FeCo4Mn (space group P6/mmm), +2.4% uniaxial strain along [0001], other dimensions held
functional: GGA-PBEsol
remark: doubtful
theoretical band gap: 0.00 eV

Pt2CuAl (space group I4/mmm)
functional: LDA
formation energy from the elements: -0.71 eV atom⁻¹

Lu2S (space group P63mc)
functional: r²SCAN
DOS near EF (about ±0.2 eV): 0.798 states/eV per atom
direction-averaged Drude plasma frequency: 2.396 eV
ħω_p,ab: 2.312 eV
Drude plasma energy ħω_p along the c axis: 2.557 eV
product of resistivity and electron mean free path, averaged over directions: 22.38 10⁻¹⁶ Ω m²
basal-plane ρλ: 20.45 10⁻¹⁶ Ω m²

orthorhombic ZnSiN2 (space group Pna21), +0.5% biaxial strain in the (001) plane
functional: MACE-MPA-0 (machine-learned potential)
average volume per atom: 10.7 Å^3/atom

Cs2KInBrCl3 (space group Pm)
functional: r²SCAN
density: 3.283 g/cm^3
average nearest-neighbor distance ⟨dNN⟩: 3.248 angstrom
a: 8.249 angstrom
b-axis length: 4.751 angstrom
c: 8.285 angstrom
β (conventional cell): 109.3 deg

TaMn4Pt (space group F-43m)
functional: HSE
theoretical band gap: 0.00 eV

Li2TeF6 (space group P-31m)
functional: GGA-PBEsol
remark: doubtful
electron effective mass: 1.37 m_0

Ti3C2N (space group Immm)
functional: GFN1-xTB (tight binding)
average volume per atom: 9.6 Å^3/atom

Sc3Te2Se (space group P-3m1)
functional: HSE
single-crystal elastic constant C33: 105.3 GPa
single-crystal elastic constant C44: 54.06 GPa
Poisson's ratio (Hill): 0.291
longitudinal wave velocity of the polycrystalline aggregate: 4.669 km s⁻¹
shear sound speed (polycrystalline): 2.535 km s⁻¹
elastic Debye temperature θD: 294.3 K

Pt4S3Se3Te2 (space group P3m1)
functional: HSE
theoretical band gap: 0.21 eV

Eu2Cu2In (space group Immm)
functional: GGA-PBEsol
formation energy from the elements: -0.30 eV atom⁻¹

Sc3VRu4 (space group P4/mmm)
functional: HSE
average volume per atom: 15.4 Å^3/atom

MoPbO4 (space group P213)
functional: HSE
density: 5.779 g/cm^3
average nearest-neighbor distance ⟨dNN⟩: 1.849 angstrom
a: 7.501 angstrom
average distance d_avg from Pb to the 3 nearest atoms: 2.328 angstrom
measured: MoPbO4 (I41/a): density 6.75 g/cm³

NiPdAu2In8 (space group I4/mmm)
functional: BEEF-vdW
average volume per atom: 24.0 Å^3/atom

CsNaMoCl6 (space group P312)
functional: TASK
magnetic moment: 0.22 μB/atom

ScAg4 (space group I4/m)
functional: r2SCAN+SOC
average volume per atom: 17.7 Å^3/atom
measured: volume 17.58 Å³/atom (diffraction)

LuScIn2 (space group P4/mmm)
functional: HSE
DOS near EF (about ±0.4 eV): 0.617 states/eV per atom
maximum phonon frequency at Γ (simulation cell): 211.5 1/cm
mixing energy relative to ScIn and LuIn in the P4/mmm structure: 11.51 meV atom⁻¹

CdB2PbO6 (space group R-3), +2.4% biaxial strain in the (10-10) plane
functional: HSE
theoretical band gap: 2.54 eV

tetradymite-type Bi2Te2Se (space group R-3m), -3% uniaxial strain along [1-100]
functional: rVV10
remark: without LO-TO splitting
highest optical phonon frequency at Γ: 145 1/cm
measured: unstrained Bi2Te2Se (R-3m): highest zone-centre phonon 154.7 cm⁻¹ (4 K, Raman scattering)

YNi2Ga (space group P63/mmc)
functional: LDA
remark: doubtful: it includes the strain energy of another functional's geometry
formation energy from the elements: -0.57 eV atom⁻¹

AgGeSb (space group P63mc), on the lattice of NaGeSb
functional: GGA-PBEsol
lowest optical-branch frequency at the BZ center (negative for an imaginary mode): -31.11 1/cm

VSe2 (space group R3m), at 2 GPa
functional: rVV10
magnetic moment: 0.30 μB/atom

B4N2PAs (space group R3m), +2.4% uniaxial strain along [11-20], other dimensions held
functional: AM05
DOS near EF (about ±0.2 eV): 0.018 states/eV per atom

In7As2Sb5 (space group R3m), +0.75% uniaxial strain along [11-20]
functional: revPBE0
average volume per atom: 33.7 Å^3/atom

Mn2NiMoO6 (space group R3)
functional: GGA-PBEsol
DOS near EF (about ±0.2 eV): 0.582 states/eV per atom
largest local magnetic moment (spin contribution): 3.208 μ_B

Y3ZrO (space group Pm-3m)
functional: r²SCAN
DOS near EF (about ±0.2 eV): 1.220 states/eV per atom
Hill shear modulus: 30.46 GPa
E_VRH: 80.70 GPa
single-crystal elastic constant C11: 92.86 GPa
single-crystal elastic constant C12: 68.68 GPa
single-crystal elastic constant C44: 55.50 GPa

Ba5Te3SSe (space group Cm)
functional: GGA-PBEsol
remark: without LO-TO splitting
highest optical phonon frequency at Γ: 165 1/cm

InAl3P2Sb2 (space group R3m)
functional: optB88-vdW
average volume per atom: 27.1 Å^3/atom

MgCaTe2 (space group P4/mmm)
functional: PET-OMat-S (machine-learned potential)
single-crystal elastic constant C44: 20.40 GPa
Poisson's ratio (Hill): 0.246
longitudinal wave velocity of the polycrystalline aggregate: 4.126 km s⁻¹
shear sound speed (polycrystalline): 2.394 km s⁻¹
elastic Debye temperature θD: 254.6 K

Sr2Zn2In2GaSn3 (space group C2)
functional: N12
average volume per atom: 25.3 Å^3/atom

Zr6RuAlC4 (space group P-6m2)
functional: HSE
theoretical band gap: 0.00 eV

MoWO6 (space group Cmm2)
functional: PET-MAD-S 1.6 (machine-learned potential)
average volume per atom: 14.1 Å^3/atom